Calculated properties

1. 3R-MoSe2 (R3m): CHGNet 0.3.0+D3(BJ) (machine-learned potential) atomic volume 19.8 A^3/atom
2. YScAl₂N₄ (No. 12), +4.5% biaxial (001) strain at constant perpendicular cell length: r2SCAN average nearest-neighbor distance ⟨dNN⟩ 2.146 Å, shortest bond length from Al to its first coordination sphere 2.053 Å
3. beta-cristobalite silica (No. 122): TM atomic volume 14.4 A^3/atom [experiment: SiO2 (P3121): volume 12.58 Å³/atom (diffraction)]
4. ordered In₀.₅Ga₀.₅P (No. 156), at 1.5 gigapascals: DD-r2SCANH calculated VBM–CBM gap 1.58 eV [experiment: In0.5Ga0.5P (phase not stated) at ambient pressure: band gap 1.86 eV (lattice-matched to GaAs; varies with ordering)]
5. In₃PAs₂ (No. 119): mBJ electron effective mass m* 0.06 m0
6. HfRh₂Cu (No. 225): PBEsol bulk modulus 206 GPa
7. HfRu2Sb2 (I4/mmm): LDA atomic volume 19.0 A^3/atom
8. Cs₂GeF₂Cl₄ (No. 139), at 4 gigapascals: HISS calculated minimum direct band gap 4.765 eV